First-principles data

- TaSiC$_{2}$ in Pmm2: r2SCAN lattice constant a 2.587 Å, lattice constant b 2.897 Å, lattice constant c 6.181 Å, density 8.352 g/cm³, mean distance to the nearest neighbour 1.823 Å
- C$_{4}$H$_{4}$N$_{8}$O$_{2}$ in P2$_{1}$/c, -2.4% strain applied along the [001] axis: HSE06+D3 lattice constant a 7.820 Å, lattice constant b 6.326 Å, lattice constant c 7.597 Å, density 1.792 g/cm³, mean distance to the nearest neighbour 1.167 Å, shortest distance from N to its first shell of neighbours 1.020 Å; vs measured: C4H4N8O2 (P21/c): a = 7.581, b = 6.325, c = 7.891 Å (single crystal, 153 K, single-crystal X-ray diffraction, on the paper's own axes)
- C$_{6}$H$_{8}$N$_{10}$O$_{10}$ in P-1: HSE06+D3 lattice constant a 6.691 Å, lattice constant b 6.747 Å, lattice constant c 8.181 Å, density 1.842 g/cm³, mean distance to the nearest neighbour 1.202 Å, shortest distance from H to its first shell of neighbours 1.021 Å; vs measured: a = 6.713, b = 6.77, c = 8.138 Å (173 K, X-ray diffraction, on the paper's own axes)
- tungsten tetraboride (WB$_{4}$) in Immm: r2SCAN lattice constant a 2.976 Å, lattice constant b 4.972 Å, lattice constant c 5.771 Å, density 8.832 g/cm³, mean distance to the nearest neighbour 1.873 Å, shortest distance from B to its first shell of neighbours 1.790 Å; vs measured: WB4 (P63/mmc): density = 10.158 g/cm³
- Pb$_{2}$ZrSnO$_{6}$ in Pm, (001) in-plane biaxial strain of -0.75%: r2SCAN lattice constant a 4.139 Å, lattice constant b 4.094 Å, lattice constant c 8.354 Å, density 8.451 g/cm³, mean distance to the nearest neighbour 2.103 Å, shortest distance from O to its first shell of neighbours 2.005 Å
- cubic lanthanum titanium trioxide in Pm-3m, P = 8 GPa: r2SCAN lattice constant a 3.887 Å, density 6.637 g/cm³, mean distance to the nearest neighbour 2.105 Å, shortest distance from O to its first shell of neighbours 1.944 Å, longest distance from O to its first shell of neighbours 1.944 Å, change in volume -3.661 %; vs measured: LaTiO3 (Pm-3m) at ambient pressure: a = 3.92 Å (diffraction)
- wurtzite gallium(III) phosphide, P = 2 GPa: HSE06 lattice constant a 3.820 Å, lattice constant c 6.297 Å, density 4.202 g/cm³, mean distance to the nearest neighbour 2.344 Å, shortest distance from P to its first shell of neighbours 2.344 Å, longest distance from P to its first shell of neighbours 2.354 Å; vs measured: GaP (P63mc): a = 3.839, c = 6.34 Å (nanostructure, powder X-ray diffraction); GaP (zinc blende, F-43m) at ambient pressure: density = 4.138 g/cm³
- TaMoFe4 in P-3m1: PBEsol (remark: doubtful) lattice constant a 4.656 Å, lattice constant c 7.688 Å, density 11.51 g/cm³, mean distance to the nearest neighbour 2.436 Å, shortest distance from Mo to its first shell of neighbours 2.724 Å, longest distance from Mo to its first shell of neighbours 2.856 Å
- Co$_{6}$PtNi in C2/m, -2.4% strain applied along the [100] axis: PBEsol lattice constant a 7.702 Å, lattice constant b 3.585 Å, lattice constant c 7.127 Å, density 11.46 g/cm³, mean distance to the nearest neighbour 2.417 Å, shortest distance from Ni to its first shell of neighbours 2.418 Å
- MgPb$_{2}$ZnS$_{4}$ in I-4: PBEsol (remark: doubtful: the cell's symmetry or starting geometry may have kept it from a lower structure) lattice constant a 6.282 Å, lattice constant c 10.76 Å, density 4.946 g/cm³
- Ag2CuInS4 in I-42m: r2SCAN lattice constant a 5.461 Å, lattice constant c 11.76 Å, density 4.948 g/cm³, mean distance to the nearest neighbour 2.345 Å, shortest distance from Ag to its first shell of neighbours 2.489 Å, longest distance from Ag to its first shell of neighbours 2.489 Å
- 1T-tantalum(IV) sulfide, +1% strain applied along the [11-20] axis: r2SCAN+D3(BJ) lattice constant a 3.366 Å, lattice constant c 5.906 Å, density 6.979 g/cm³, mean distance to the nearest neighbour 2.464 Å, shortest distance from Ta to its first shell of neighbours 2.464 Å, longest distance from Ta to its first shell of neighbours 2.469 Å; vs measured: unstrained TaS2 (1s, P-3m1): density = 7.1 g/cm³ (pycnometry); unstrained TaS2 (P-3m1): a = 3.366, c = 5.898 Å (powder XRD refinement)
- Mo2Co3Al in Cmmm: r2SCAN lattice constant a 4.198 Å, lattice constant b 13.01 Å, lattice constant c 2.701 Å, density 8.905 g/cm³, mean distance to the nearest neighbour 2.426 Å, shortest distance from Al to its first shell of neighbours 2.329 Å
- CaZn in Pnma: r2SCAN lattice constant a 7.987 Å, lattice constant b 4.445 Å, lattice constant c 5.916 Å, density 3.335 g/cm³, mean distance to the nearest neighbour 2.830 Å; vs measured: CaZn (CrB type, Cmcm): density = 3.23 g/cm³ (X-ray density, X-ray diffraction)
- Pt3Ag7 in C2/m, +0.75% biaxial strain in the (001) plane: r2SCAN lattice constant a 14.66 Å, lattice constant b 4.089 Å, lattice constant c 5.682 Å, density 13.38 g/cm³, mean distance to the nearest neighbour 2.830 Å, shortest distance from Pt to its first shell of neighbours 2.818 Å
- Ga$_{2}$AlB$_{2}$N$_{5}$ in R3m, P = 3 GPa: r2SCAN lattice constant a 2.931 Å, lattice constant c 35.97 Å, density 4.804 g/cm³, mean distance to the nearest neighbour 1.692 Å, shortest distance from N to its first shell of neighbours 1.496 Å, longest distance from N to its first shell of neighbours 1.925 Å
- magnesium germanium diphosphide (MgGeP$_{2}$) in I-42d: r2SCAN lattice constant a 5.757 Å, lattice constant c 10.62 Å, density 3.000 g/cm³, mean distance to the nearest neighbour 2.382 Å; vs measured: MgGeP2 (sphalerite, F-43m): density = 2.92 g/cm³ (298 K, X-ray)
- BClBrI in P2$_{1}$/m, (010) in-plane biaxial strain of +1%: HSE06+D3 lattice constant a 6.782 Å, lattice constant b 7.309 Å, lattice constant c 6.819 Å, density 2.827 g/cm³, mean distance to the nearest neighbour 1.867 Å, shortest distance from Cl to its first shell of neighbours 1.728 Å
- GeSe$_{3}$ in P2$_{1}$/m: r2SCAN+rVV10 lattice constant a 5.649 Å, lattice constant b 3.915 Å, lattice constant c 9.348 Å, density 5.198 g/cm³, mean distance to the nearest neighbour 2.406 Å, β of the conventional cell 106.9 °; vs measured: GeSe3 (amorphous): density = 4.355 g/cm³ (293 K)
- Ba$_{3}$Al$_{2}$O$_{6}$ in I4/mmm: r2SCAN lattice constant a 3.862 Å, lattice constant c 21.78 Å, density 5.743 g/cm³, mean distance to the nearest neighbour 2.112 Å
- NbV2Ge6 in C222: r2SCAN lattice constant a 4.872 Å, lattice constant b 8.380 Å, lattice constant c 6.631 Å, density 7.736 g/cm³, mean distance to the nearest neighbour 2.593 Å
- Ba$_{3}$Bi$_{2}$O$_{7}$ in I4/mmm, (001) in-plane biaxial strain of +1%: r2SCAN lattice constant a 4.422 Å, lattice constant c 22.04 Å, density 7.258 g/cm³, mean distance to the nearest neighbour 2.332 Å, shortest distance from Ba to its first shell of neighbours 2.523 Å, longest distance from Ba to its first shell of neighbours 3.127 Å
- MgCrRh4Ga2 in P4/mmm: r2SCAN lattice constant a 4.261 Å, lattice constant c 6.032 Å, density 9.512 g/cm³, mean distance to the nearest neighbour 2.600 Å
- Co$_{3}$Ni$_{2}$ in R-3m: r2SCAN lattice constant a 2.465 Å, lattice constant c 30.36 Å, density 9.174 g/cm³, mean distance to the nearest neighbour 2.465 Å